When hexagonal tricobalt nitride (biaxially strained by -0.75% in the (11-20) plane) is calculated with HSE06, the theoretical band gap is 0.00 eV. When Ti4RhAg in P4/mmm is calculated with rev-vdW-DF2, the theoretical band gap is 0.00 eV. We ran MACE-MPA-0 (machine-learned potential) on hexagonal Mn3Sn and found that its volume is 13.9 Å³ per atom. Experiment gives it a volume of 15.77 Å³/atom (diffraction). We ran PBEsol on MoW3 in Immm (+1% biaxial strain in the (010) plane) and found that its volume is 15.8 Å³ per atom. We ran HSE06 on SrTiIrGa in F-43m and found that its theoretical smallest direct gap is 1.571 eV. We ran r²SCAN on Zr3Ge3Ta2C2 in Fmmm and found that its formation energy is 0.38 eV per atom. When NaLi2BiCl6 in R3 is calculated with PET-OMat-S (machine-learned potential), the bulk modulus is 18 GPa. We ran r²SCAN on ordered MgTe0.5Se0.5 in P4/mmm (periodic 1/1 multilayer) and found that its formation energy is -1.16 eV per atom. When ordered Sc0.5In0.5N in Cmmm is calculated with PET-OMAD-S (machine-learned potential), the volume is 11.9 Å³ per atom. We ran HSE06+BSE on ordered K0.5Na0.5TaO3 in Fm-3m (biaxially strained by -1.5% in the (001) plane) and found that its binding energy of the lowest direct exciton is 0.469 eV and its refractive index at 589 nm with excitons is 2.306. When SrCuGe3 in I4mm is calculated with r²SCAN, the lowest optical phonon at the zone centre (negative if imaginary) is 98.09 cm⁻¹. When TiNiGe in P4/nmm is calculated with HSE06, the density of states within about 0.2 eV of the Fermi level is 0.268 states/eV per atom. When Rb2Li2TeSe in Imma (+1% uniaxial strain along [001]) is calculated with r²SCAN, the lowest optical phonon at the zone centre (negative if imaginary) is 55.39 cm⁻¹, the mean electronic relative permittivity is 3.926 and the long-wavelength refractive index (mean over directions) is 1.982. When In4Al3P6As in R3m is calculated with r²SCAN, the lattice constant a is 4.065 Å, the lattice constant c is 69.84 Å, the density is 3.992 g/cm³ and the mean distance to the nearest neighbour is 2.453 Å. When Y3B2 in R-3m is calculated with rVV10, the lowest optical phonon at the zone centre (negative if imaginary) is 58.26 cm⁻¹. We ran evGW0@r²SCAN on ordered In0.5Ga0.25Al0.25As in Cm and found that its theoretical smallest direct gap is 1.034 eV. We ran HSE06 on Pd2Ag2Zn in I4/mmm and found that its theoretical band gap is 0.00 eV. When InAl2P2As in I-4m2 is calculated with HSE03, the theoretical band gap is 2.02 eV. We ran LDA on LiYNiSi in F-43m and found that its lowest optical phonon at the zone centre (negative if imaginary) is 177.6 cm⁻¹. When Nb6Cr in C2/m (uniaxially strained by +0.5% along [100]) is calculated with optB86b-vdW, the density of states within about 0.2 eV of the Fermi level is 1.286 states/eV per atom. When In2GaAl3Sb6 in P-4m2 is calculated with r²SCAN, the hole mass (harmonic mean over directions) is 0.129 m_e. We ran r²SCAN on CsBiS2 in R3m and found that its formation energy is -0.89 eV per atom. We ran PET-MAD-S 1.6 (machine-learned potential) on InGa2PSb2 in Cm and found that its bulk modulus is 52 GPa. We ran PBEsol on ordered Cd0.4Hg0.6Te in I-4m2 and found that its formation energy is -0.24 eV per atom.